Computed values

| crystal | space group | system | method | remark | result | experiment |
|---|---|---|---|---|---|---|
| Sn2Ge5Se3Te4 | Cm | +2% biaxial strain in the (100) plane | HSE06 | - | calculated smallest valence-to-conduction band gap at the same k-point 0.291 eV | - |
| Sn3Ta2Te10 | P-3m1, no. 164 | +2% equibiaxial strain in (0001) | rev-vdW-DF2 | - | calculated electronic band gap 0.00 eV | - |
| In3Al3Sb2As4 | P3m1 | - | GW (G₀W₀@HSE06) | - | lowest photon energy hν with α ≥ 10 μm⁻¹ 2.623 eV; reflectivity at 589 nm 30.98 %; optical constant n at 589 nm 3.493; imaginary part of the refractive index at 589 nm 0.235; optical constant n at 193 nm 1.450; imaginary part of the refractive index at 193 nm 2.686 | - |
| ordered RbAlSe1.5S0.5 | P1, no. 1 | - | WC | - | calculated electronic band gap 2.67 eV | - |
| A15 Mo3Pt | Pm-3n | -2% biaxial strain in the (001) plane | PBEsol | - | mean atomic volume 14.8 Å^3/atom | unstrained Mo3Pt (Pm-3n): volume 15.50 Å³/atom (diffraction) |
| Pd4TiHf2P4 | Pm, no. 6 | -2.25% strain applied along the [001] axis | PBEsol | - | mean atomic volume 15.6 Å^3/atom | - |
| AgY2Mg | P4mm, no. 99 | - | AM05 | doubtful: it includes the strain energy of another functional's geometry | ΔEf -0.12 eV per atom | - |
| Mo2VS4 | C2/m, no. 12 | -1.2% strain applied along the [001] axis | PBEsol | - | distance from S to its farthest first-shell neighbor 2.538 Å; average transverse strain 0.360 % | - |
| In5As3S3 | Pmm2, no. 25 | - | AK13 | - | lowest photon energy hν with α ≥ 10 μm⁻¹ 2.602 eV; reflectivity at 589 nm 24.73 %; optical constant n at 589 nm 2.946; imaginary part of the refractive index at 589 nm 0.289; optical constant n at 193 nm 1.835; imaginary part of the refractive index at 193 nm 1.985 | - |
| AlNb4GeC2 | P-6m2, no. 187 | - | PET-OMat-S (machine-learned potential) | - | single-crystal elastic constant C44 134.2 GPa; Hill-averaged Poisson ratio 0.252; polycrystalline longitudinal elastic wave velocity vl 6.798 km s⁻¹; speed of sound (shear waves, polycrystal) 3.916 km s⁻¹; Debye temperature (elastic) 528.2 K | - |
| ordered AlP0.2As0.4Sb0.4 | I-4m2, no. 119 | lattice fixed to that of Ga5PAs2Sb2 | WC | - | directionally averaged hole effective mass (harmonic mean) 0.224 m_e | - |
| Mg3Cd2ZnSe6 | P3m1 | - | M06-SX | - | calculated electronic band gap 2.30 eV | - |
| MnKFrF5 | Pmmm, no. 47 | +1.8% [001]/[100] shear strain | r2SCAN | - | highest spin magnetic moment among all atomic sites 3.408 μB; E_strain 0.308 meV atom⁻¹; tangential stress 0.280 GPa | - |
| Mg2SiS4 | P-3m1 | +2% uniaxial strain along [11-20] | PBEsol | - | E_strain 1.294 meV atom⁻¹; uniaxial stress (tension positive) 1.066 GPa | - |
| In2MgSe2Te2 | C2, no. 5 | -1.2% equibiaxial strain in (001) | DD-r2SCANH | - | calculated electronic band gap 2.25 eV | - |
| C6H4F4Br2As2 | P-1, no. 2 | - | r2SCAN+D3(BJ)-ATM | - | directionally averaged hole effective mass (harmonic mean) 2.269 m_e | - |